Simulation summary

Task: estimate the r²SCAN result for orthorhombic RbBaI3 [Pnma, no. 62].
Answer: heat of formation -1.92 eV/atom

Q: What does r2SCAN+rVV10 give for orthorhombic technetium(III) bromide [Pmmn, no. 59]?
A: The volume per atom is 27.3 Å3/atom.
As measured, TcBr3 (Pmmn) has a volume of 26.39 Å³/atom (149 K, diffraction).